- Ni2AuIn in P4/mmm, +0.75% biaxial strain in the (100) plane: MACE-MPA-0 (machine-learned potential) energy relative to the unstrained cell 0.929 meV/atom, mean in-plane stress, positive in tension 1.319 GPa
- Y2Sc2BiSe3 in Cmmm: vdW-DF-cx formation energy -1.6 eV per atom
- HfZrSn2S8 in C2/m, +2.4% biaxial strain in the (001) plane, other dimensions held: HSE06@PBE computed band gap 1.0 eV
- IrNiFe2Ag3 in Cm: HSE12 computed band gap 0.0 eV
- Ti2IrPtNi2Ga2 in P-4m2, same cell size and shape as Ti2IrPtNi2Al2: DFT-HSE06 density of states within about 0.2 eV of the Fermi level 0.576 states/eV per atom
- RbAmO2F2 in R-3m, (11-20) plane strained biaxially by +0.75%: DFT-PBEsol lattice constant c 19.93 Å, density 6.418 g/cm³, mean distance to the nearest neighbour 2.208 Å, shortest distance from Rb to its first shell of neighbours 2.861 Å, longest distance from Rb to its first shell of neighbours 3.080 Å, strain normal to the (11-20) plane -0.619 %
- Ca3Sn2GeF18 in R32: rVV10 computed band gap 5.4 eV
- orthorhombic ZnGeN2 in Pna21, +2.25% uniaxial strain along [100]: SevenNet-l3i5+D3(BJ) (machine-learned potential) volume 12 Å³ per atom; vs measured: unstrained ZnGeN2 (Pna21): volume = 11.40 Å³/atom (diffraction)
- LaNiRuSn2 in P4/nmm: vdW-DF (remark: doubtful: it includes the strain energy of another functional's geometry) formation energy -0.4 eV per atom
- InAl3Sb3As in P3m1, +2% biaxial strain in the (11-20) plane, other dimensions held: DFT-r2SCAN mean distance to the nearest neighbour 2.653 Å, shortest distance from Sb to its first shell of neighbours 2.690 Å, longest distance from Sb to its first shell of neighbours 2.873 Å
- TiAu6Ag in C2/m: optPBE-vdW formation energy -0.2 eV per atom
- LaRuGe2 in P21/m: DFT-r2SCAN density of states within about 0.2 eV of the Fermi level 0.364 states/eV per atom
- Zr4Cu4Si3Ge in Pm: TM density of states within about 0.4 eV of the Fermi level 0.446 states/eV per atom
- BeCu2ZrS4 in P1: DFT-PBEsol volume 17 Å³ per atom
- Zn8SeTe7 in Pmm2, [100], [001] shear strain component = +3.6%: DFT-HSE06 onset of strong absorption (10 per μm) 3.203 eV, reflectance at 589 nm 24.49 %, refractive index at 589 nm 2.959, extinction coefficient at 589 nm 0.025, refractive index at 193 nm 1.671
- PtS2O8 in C2/m: rev-vdW-DF2 onset of strong absorption (10 per μm) 2.379 eV, reflectance at 589 nm 20.49 %, refractive index at 589 nm 2.646, extinction coefficient at 589 nm 0.138, refractive index at 193 nm 1.544, extinction coefficient at 193 nm 0.652
- C4F4S3 in P-1: r²SCAN+D3(BJ) shear modulus (Hill average) 3.92 GPa, Young's modulus (Hill average) 10.31 GPa, Poisson's ratio (Hill average) 0.316
- Hf3SiO8 in I-42m: DFT-HSE06 lattice constant a 4.935 Å, lattice constant c 10.39 Å, density 9.075 g/cm³, mean distance to the nearest neighbour 1.879 Å
- Rh8Co in I4/mmm, pressure: 4 GPa: DFT-PBEsol volume 13 Å³ per atom
- CaBF5 in Pmn21: HSE12 computed band gap 10.7 eV
- MgCu2HfTe4 in I-42m: DFT-PBEsol computed smallest direct gap 0.874 eV
- HfTiAu2 in C2/m: PET-OMat-S (machine-learned potential) volume 18 Å³ per atom
- TaNbZr2Se6Te2 in P3m1: rVV10 formation energy -0.9 eV per atom
- GeSe2 in Fdd2, (100) plane strained biaxially by -1.2%: DFT-r2SCAN lattice constant a 12.52 Å, lattice constant b 23.59 Å, lattice constant c 7.292 Å, density 4.266 g/cm³, mean distance to the nearest neighbour 2.365 Å, shortest distance from Se to its first shell of neighbours 2.357 Å; vs measured: unstrained GeSe2 (layered, α-GeS2 type, P21/c): density = 4.39 g/cm³